Computed values

When KSmS2 [R-3m] is calculated with r2SCAN+rVV10, the V/N is 26.6 Å3/atom. As measured, it has a volume of 26.78 Å³/atom (293 K, diffraction).

We ran HSE06 on RuTeSe [P213] and found that its computed minimum direct energy gap is 1.33 eV.

When a HgBeS2(110) slab [I-42d] is calculated with DD-RSH-CAM, as a correction to r2SCAN+rVV10, the DD-RSH-CAM ionization potential is 6.64 eV and the DD-RSH-CAM electron affinity is 3.65 eV.

We ran HSE06 on Pb3SiO5 [P21] and found that its computed band gap is 3.14 eV.